{"compound": "sapphire (aluminum oxide)", "experiment": "shear modulus = 159.1 GPa (dynamic measurement), Young's modulus = 380 GPa (α), Poisson's ratio = 0.23 (99% Al2O3 ceramic), C11 = 497.3 GPa (sapphire, single crystal), C12 = 163.6 GPa (single crystal, 300 K), C13 = 116 GPa (corundum, 298 K)", "method": "DFT-PBEsol", "isotropic shear modulus [GPa]": 153, "effective isotropic Young modulus Y [GPa]": 379, "polycrystalline Poisson's ratio ν": 0.239, "second-order elastic constant C11 [GPa]": 466, "second-order elastic constant C12 [GPa]": 156, "second-order elastic constant C13 [GPa]": 117}
{"compound": "KTaO₃ (KTO)", "space_group": "Pm3̄m", "experiment": "shear modulus = 124 GPa, Young's modulus = 316 GPa, Poisson's ratio = 0.27, C11 = 393.6 GPa, C12 = 102.7 GPa (cubic perovskite, single crystal, Brillouin scattering)", "method": "DFT-PBE", "isotropic shear modulus [GPa]": 123, "effective isotropic Young modulus Y [GPa]": 302, "polycrystalline Poisson's ratio ν": 0.232, "second-order elastic constant C11 [GPa]": 415, "second-order elastic constant C12 [GPa]": 75.1, "second-order elastic constant C13 [GPa]": 75.1}
{"compound": "rock-salt sodium bromide", "experiment": "shear modulus = 11.57 GPa (rock salt, 295 K, Hill average of single-crystal elastic constants, ultrasonic pulse), Young's modulus = 30 GPa (polycrystal, 298 K), Poisson's ratio = 0.25 (polycrystal, 298 K), C11 = 39.7 GPa (cubic, single crystal, 300 K), C12 = 9.7 GPa (rock-salt, single crystal, 293 K)", "method": "DFT-PBEsol", "isotropic shear modulus [GPa]": 12.2, "effective isotropic Young modulus Y [GPa]": 30.7, "polycrystalline Poisson's ratio ν": 0.262, "second-order elastic constant C11 [GPa]": 45.5, "second-order elastic constant C12 [GPa]": 9.5, "second-order elastic constant C13 [GPa]": 9.5}
{"compound": "H-phase CSTi₂", "experiment": "shear modulus = 125 GPa (211 MAX phase), Young's modulus = 290 GPa (211 MAX phase), Poisson's ratio = 0.16 (211 MAX phase)", "method": "hybrid DFT (HSE06)", "isotropic shear modulus [GPa]": 147, "effective isotropic Young modulus Y [GPa]": 355, "polycrystalline Poisson's ratio ν": 0.203, "second-order elastic constant C11 [GPa]": 367, "second-order elastic constant C12 [GPa]": 113, "second-order elastic constant C13 [GPa]": 109}
{"compound": "Bi12TiO20", "space_group": "I23", "experiment": "C11 = 125 GPa (295 K), C12 = 26 GPa (295 K, piezoelectric resonance)", "method": "hybrid DFT (HSE06)", "isotropic shear modulus [GPa]": 26.6, "effective isotropic Young modulus Y [GPa]": 68.9, "polycrystalline Poisson's ratio ν": 0.294, "second-order elastic constant C11 [GPa]": 117, "second-order elastic constant C12 [GPa]": 24.9, "second-order elastic constant C13 [GPa]": 24.9}
{"compound": "D024 Ni₃Ti", "method": "BEEF-vdW", "isotropic shear modulus [GPa]": 94.6, "effective isotropic Young modulus Y [GPa]": 242, "polycrystalline Poisson's ratio ν": 0.281, "second-order elastic constant C11 [GPa]": 322, "second-order elastic constant C12 [GPa]": 125, "second-order elastic constant C13 [GPa]": 103}
{"compound": "CsCl-type nickel monoaluminide", "experiment": "shear modulus = 71.5 GPa (polycrystal, 295 K), Young's modulus = 188 GPa, Poisson's ratio = 0.307, C11 = 212 GPa (B2, single crystal, 298 K), C12 = 135.4 GPa (single crystal)", "method": "revPBE", "isotropic shear modulus [GPa]": 70.0, "effective isotropic Young modulus Y [GPa]": 182, "polycrystalline Poisson's ratio ν": 0.302, "second-order elastic constant C11 [GPa]": 199, "second-order elastic constant C12 [GPa]": 131, "second-order elastic constant C13 [GPa]": 131}
{"compound": "CrNaO₆Si₂", "space_group": "C2/c", "method": "revTPSS", "isotropic shear modulus [GPa]": 72.6, "effective isotropic Young modulus Y [GPa]": 181, "polycrystalline Poisson's ratio ν": 0.248, "second-order elastic constant C11 [GPa]": 213, "second-order elastic constant C12 [GPa]": 87.5, "second-order elastic constant C13 [GPa]": 55.8}
{"compound": "permingeatite (Cu₃SbSe₄)", "experiment": "shear modulus = 19 GPa (298 K), Young's modulus = 53 GPa (298 K), Poisson's ratio = 0.3 (polycrystal, 96.6% dense, 295 K, from measured sound velocities)", "method": "hybrid DFT (HSE06)", "isotropic shear modulus [GPa]": 26.4, "effective isotropic Young modulus Y [GPa]": 68.9, "polycrystalline Poisson's ratio ν": 0.306, "second-order elastic constant C11 [GPa]": 79.7, "second-order elastic constant C12 [GPa]": 48.7, "second-order elastic constant C13 [GPa]": 48.5}
{"compound": "L12 FeNi₃", "experiment": "C11 = 246 GPa (298 K), C12 = 148 GPa (298 K)", "method": "hybrid DFT (HSE06)", "isotropic shear modulus [GPa]": 97.7, "effective isotropic Young modulus Y [GPa]": 248, "polycrystalline Poisson's ratio ν": 0.270, "second-order elastic constant C11 [GPa]": 254, "second-order elastic constant C12 [GPa]": 143, "second-order elastic constant C13 [GPa]": 143}
{"compound": "rock-salt AgBr", "space_group": "Fm-3m", "experiment": "shear modulus = 9 GPa (rocksalt), Young's modulus = 25.3 GPa, Poisson's ratio = 0.401 (treated as isotropic solid), C11 = 56 GPa (single crystal, 298 K), C12 = 33 GPa (rock-salt, single crystal, 300 K)", "method": "optB86b-vdW", "isotropic shear modulus [GPa]": 10.0, "effective isotropic Young modulus Y [GPa]": 28.1, "polycrystalline Poisson's ratio ν": 0.401, "second-order elastic constant C11 [GPa]": 72.6, "second-order elastic constant C12 [GPa]": 34.5, "second-order elastic constant C13 [GPa]": 34.5}
{"compound": "AlC₃Nb₄ MAX phase", "experiment": "shear modulus = 127 GPa, Young's modulus = 306 GPa (413 MAX phase), Poisson's ratio = 0.2 (413 MAX phase)", "method": "OFR2", "isotropic shear modulus [GPa]": 150, "effective isotropic Young modulus Y [GPa]": 370, "polycrystalline Poisson's ratio ν": 0.228, "second-order elastic constant C11 [GPa]": 434, "second-order elastic constant C12 [GPa]": 129, "second-order elastic constant C13 [GPa]": 139}
{"compound": "δ-niobium mononitride", "experiment": "shear modulus = 165 GPa (Voigt average of elastic constants measured by neutron scattering), Young's modulus = 400 GPa (sound velocity), Poisson's ratio = 0.26 (sound velocity), C11 = 608 GPa (295 K, neutron scattering), C12 = 134 GPa (295 K, neutron scattering)", "method": "rev-vdW-DF2", "isotropic shear modulus [GPa]": 133, "effective isotropic Young modulus Y [GPa]": 350, "polycrystalline Poisson's ratio ν": 0.318, "second-order elastic constant C11 [GPa]": 706, "second-order elastic constant C12 [GPa]": 128, "second-order elastic constant C13 [GPa]": 128}
{"compound": "fluorite thoria", "experiment": "shear modulus = 100.6 GPa (ceramic, pore-free), Young's modulus = 240 GPa (cubic), Poisson's ratio = 0.297 (polycrystal, 298 K, resonance), C11 = 367 GPa (fluorite, single crystal, 300 K, ultrasonic pulse-echo), C12 = 106 GPa (fluorite, single crystal, 300 K, ultrasonic pulse-echo)", "method": "MS2", "isotropic shear modulus [GPa]": 95.4, "effective isotropic Young modulus Y [GPa]": 248, "polycrystalline Poisson's ratio ν": 0.298, "second-order elastic constant C11 [GPa]": 375, "second-order elastic constant C12 [GPa]": 118, "second-order elastic constant C13 [GPa]": 118}
{"compound": "NbFeSb (niobium iron antimonide)", "space_group": "F4̄3m", "method": "hybrid DFT (HSE06)", "isotropic shear modulus [GPa]": 93.1, "effective isotropic Young modulus Y [GPa]": 240, "polycrystalline Poisson's ratio ν": 0.291, "second-order elastic constant C11 [GPa]": 369, "second-order elastic constant C12 [GPa]": 103, "second-order elastic constant C13 [GPa]": 103}
{"compound": "B2 cesium iodide", "experiment": "shear modulus = 7.3 GPa (CsCl type), Young's modulus = 18 GPa (cubic, polycrystal, 293 K), Poisson's ratio = 0.255 (298 K, adiabatic, Hill average of single-crystal elastic constants, ultrasonic), C11 = 24.46 GPa (CsCl type, single crystal, 298 K), C12 = 6.61 GPa (CsCl type, single crystal, 298 K, adiabatic)", "method": "rev-vdW-DF2", "isotropic shear modulus [GPa]": 8.58, "effective isotropic Young modulus Y [GPa]": 21.2, "polycrystalline Poisson's ratio ν": 0.236, "second-order elastic constant C11 [GPa]": 25.5, "second-order elastic constant C12 [GPa]": 7.3, "second-order elastic constant C13 [GPa]": 7.3}